{"formula": "ordered Hg₀.₅Zn₀.₅Se", "sg": "#156", "xc": "LDA", "remark": "doubtful", "elastic constant C44 [GPa]": 17.92, "Poisson's ratio (Hill average)": 0.356, "longitudinal speed of sound in a polycrystal [km/s]": 3.519, "transverse speed of sound in a polycrystal [km/s]": 1.663, "elastic Debye temperature [K]": 190.9}
{"formula": "CsAu₃AsCl", "sg": "#156", "xc": "PBE", "elastic constant C44 [GPa]": -1.15}
{"formula": "In₂GaAlS₆", "sg": "#146", "xc": "SevenNet-l3i5 (machine-learned potential)", "elastic constant C44 [GPa]": 16.45, "Poisson's ratio (Hill average)": 0.361, "longitudinal speed of sound in a polycrystal [km/s]": 5.213, "transverse speed of sound in a polycrystal [km/s]": 2.430, "elastic Debye temperature [K]": 297.6}
{"formula": "Hg₂Cd₂S₃Se", "sg": "#156", "xc": "LDA", "elastic constant C44 [GPa]": 13.95, "Poisson's ratio (Hill average)": 0.379, "longitudinal speed of sound in a polycrystal [km/s]": 3.581, "transverse speed of sound in a polycrystal [km/s]": 1.580, "elastic Debye temperature [K]": 180.7}
{"formula": "Hg6SSe3Te2", "sg": "P3m1", "xc": "Stillinger-Weber (force field)", "elastic constant C44 [GPa]": 15.82, "Poisson's ratio (Hill average)": 0.347, "longitudinal speed of sound in a polycrystal [km/s]": 2.956, "transverse speed of sound in a polycrystal [km/s]": 1.430, "elastic Debye temperature [K]": 155.2}
{"formula": "MgZnSe2", "sg": "R3m", "xc": "MACE-MPA-0+D3(BJ) (machine-learned potential)", "elastic constant C44 [GPa]": 16.63, "Poisson's ratio (Hill average)": 0.338, "longitudinal speed of sound in a polycrystal [km/s]": 4.462, "transverse speed of sound in a polycrystal [km/s]": 2.208, "elastic Debye temperature [K]": 254.3}
{"formula": "tantalum arsenide", "sg": "#109", "xc": "PBE", "elastic constant C44 [GPa]": 86.55}
{"formula": "Cs₂CuSbF₆", "sg": "#123", "xc": "SevenNet-0 (machine-learned potential)", "elastic constant C44 [GPa]": 11.50, "Poisson's ratio (Hill average)": 0.293, "longitudinal speed of sound in a polycrystal [km/s]": 3.333, "transverse speed of sound in a polycrystal [km/s]": 1.803, "elastic Debye temperature [K]": 217.7}
{"formula": "HfZr₂S₆", "sg": "#164", "xc": "PET-MAD-S 1.6+D3(BJ) (machine-learned potential)", "elastic constant C44 [GPa]": 9.13, "Poisson's ratio (Hill average)": 0.234}
{"formula": "lithium bismuthate", "sg": "#161", "xc": "MACE-MPA-0 (machine-learned potential)", "elastic constant C44 [GPa]": 53.46, "Poisson's ratio (Hill average)": 0.241, "longitudinal speed of sound in a polycrystal [km/s]": 4.513, "transverse speed of sound in a polycrystal [km/s]": 2.636, "elastic Debye temperature [K]": 379.1}
{"formula": "wurtzite mercuric telluride", "xc": "Stillinger-Weber (force field)", "elastic constant C44 [GPa]": 13.02, "Poisson's ratio (Hill average)": 0.347, "longitudinal speed of sound in a polycrystal [km/s]": 2.759, "transverse speed of sound in a polycrystal [km/s]": 1.336, "elastic Debye temperature [K]": 138.4, "measured": "HgTe (F-43m): Poisson's ratio 0.344 (isotropic average of measured elastic constants), longitudinal speed of sound 2.76 km/s (298 K), Debye temperature 141.5 K"}
{"formula": "NbAs", "sg": "I41md", "case": "on the lattice of NbP", "xc": "PBEsol", "elastic constant C44 [GPa]": 97.49, "Poisson's ratio (Hill average)": 0.321, "longitudinal speed of sound in a polycrystal [km/s]": 6.821, "transverse speed of sound in a polycrystal [km/s]": 3.506, "elastic Debye temperature [K]": 468.4, "measured": "unstrained NbAs (Weyl semimetal phase, I41md): Debye temperature 450 K (single crystal, calorimetric, thermal relaxation calorimetry)"}
{"formula": "LiInS2", "sg": "P3m1", "xc": "PET-MAD-S 1.6 (machine-learned potential)", "elastic constant C44 [GPa]": 11.42}
{"formula": "Ti₂Ru₃RhAl₂", "sg": "#123", "xc": "PET-OMAD-S (machine-learned potential)", "elastic constant C44 [GPa]": 93.38, "Poisson's ratio (Hill average)": 0.283, "longitudinal speed of sound in a polycrystal [km/s]": 6.320, "transverse speed of sound in a polycrystal [km/s]": 3.476, "elastic Debye temperature [K]": 481.9}
{"formula": "dhcp elemental silver", "xc": "SevenNet-l3i5 (machine-learned potential)", "elastic constant C44 [GPa]": 19.21}
{"formula": "TaWC₂", "sg": "#123", "xc": "PET-OMat-S (machine-learned potential)", "elastic constant C44 [GPa]": 125.8, "Poisson's ratio (Hill average)": 0.289, "longitudinal speed of sound in a polycrystal [km/s]": 6.151, "transverse speed of sound in a polycrystal [km/s]": 3.348, "elastic Debye temperature [K]": 502.1}
{"formula": "IrPtAgAl", "sg": "#99", "xc": "SevenNet-l3i5 (machine-learned potential)", "elastic constant C44 [GPa]": 37.28, "Poisson's ratio (Hill average)": 0.379, "longitudinal speed of sound in a polycrystal [km/s]": 3.989, "transverse speed of sound in a polycrystal [km/s]": 1.759, "elastic Debye temperature [K]": 237.1}
{"formula": "ordered Ge₁.₅Si₀.₅C", "sg": "#194", "xc": "SevenNet-l3i5 (machine-learned potential)", "elastic constant C44 [GPa]": 8.44}
{"formula": "Ge2S3Se", "sg": "P3m1", "xc": "r2SCAN+D3(BJ)", "remark": "doubtful: the cell is unstable against strain in DFT", "elastic constant C44 [GPa]": 10.24, "Poisson's ratio (Hill average)": 0.236}
{"formula": "ordered Hg₀.₅Zn₀.₅S", "sg": "#156", "xc": "PET-OMat-S (machine-learned potential)", "elastic constant C44 [GPa]": 22.30, "Poisson's ratio (Hill average)": 0.321, "longitudinal speed of sound in a polycrystal [km/s]": 3.902, "transverse speed of sound in a polycrystal [km/s]": 2.003, "elastic Debye temperature [K]": 233.5}
{"formula": "InGa2P3", "sg": "P63mc", "xc": "SevenNet-l3i5 (machine-learned potential)", "elastic constant C44 [GPa]": 29.41, "Poisson's ratio (Hill average)": 0.268, "Vickers hardness (empirical estimate) [GPa]": 5.215, "longitudinal speed of sound in a polycrystal [km/s]": 5.079, "transverse speed of sound in a polycrystal [km/s]": 2.859, "elastic Debye temperature [K]": 334.3}
{"formula": "hexagonal tungsten disilicide", "sg": "#180", "xc": "SevenNet-0 (machine-learned potential)", "elastic constant C44 [GPa]": 45.38, "Poisson's ratio (Hill average)": 0.411, "longitudinal speed of sound in a polycrystal [km/s]": 5.292, "transverse speed of sound in a polycrystal [km/s]": 2.059, "elastic Debye temperature [K]": 290.7, "measured": "WSi2 (I4/mmm): Poisson's ratio 0.14, Debye temperature 625 K (single crystal, from elastic constants, from pulse-echo elastic constants at room temperature)"}
{"formula": "Mo₂ZrCN₂", "sg": "#139", "xc": "PET-OMat-S (machine-learned potential)", "elastic constant C44 [GPa]": 70.74, "Poisson's ratio (Hill average)": 0.328, "longitudinal speed of sound in a polycrystal [km/s]": 6.992, "transverse speed of sound in a polycrystal [km/s]": 3.541, "elastic Debye temperature [K]": 531.4}
{"formula": "Cs₄HfTiCl₁₂", "sg": "#166", "xc": "PET-OMat-S (machine-learned potential)", "elastic constant C44 [GPa]": 3.50}
{"formula": "AuCuSnBi", "sg": "P3m1", "xc": "PET-MAD-S 1.6 (machine-learned potential)", "elastic constant C44 [GPa]": 25.93, "Poisson's ratio (Hill average)": 0.357, "longitudinal speed of sound in a polycrystal [km/s]": 3.248, "transverse speed of sound in a polycrystal [km/s]": 1.532, "elastic Debye temperature [K]": 182.9}
{"formula": "niobium phosphide", "sg": "#109", "xc": "PBEsol", "elastic constant C44 [GPa]": 97.67, "Poisson's ratio (Hill average)": 0.276, "longitudinal speed of sound in a polycrystal [km/s]": 7.232, "transverse speed of sound in a polycrystal [km/s]": 4.021, "elastic Debye temperature [K]": 532.6, "measured": "C44 109 GPa (tetragonal non-centrosymmetric, single crystal, 77 K, ultrasound pulse-echo)"}
{"formula": "ordered Mg₀.₆Zn₀.₄O", "sg": "#166", "xc": "MACE-MPA-0 (machine-learned potential)", "elastic constant C44 [GPa]": 65.17}
{"formula": "PdCo₂Pt₃Ni₂", "sg": "#99", "xc": "MACE-MPA-0 (machine-learned potential)", "elastic constant C44 [GPa]": 119.8}
{"formula": "In3P2Sb", "sg": "I-4m2", "xc": "LDA", "remark": "doubtful", "elastic constant C44 [GPa]": 34.10, "Poisson's ratio (Hill average)": 0.316, "Vickers hardness (empirical estimate) [GPa]": 3.738, "longitudinal speed of sound in a polycrystal [km/s]": 4.194, "transverse speed of sound in a polycrystal [km/s]": 2.174, "elastic Debye temperature [K]": 238.8}
{"formula": "ZrNb₄CrN₆", "sg": "#156", "xc": "PET-OMat-S (machine-learned potential)", "elastic constant C44 [GPa]": 124.6}
{"formula": "HfZrO4", "sg": "P-4m2", "xc": "PBE", "remark": "doubtful", "elastic constant C44 [GPa]": -2.76}
{"formula": "TaNbMn₂Ru₄", "sg": "#166", "xc": "MACE-MPA-0 (machine-learned potential)", "elastic constant C44 [GPa]": 102.5}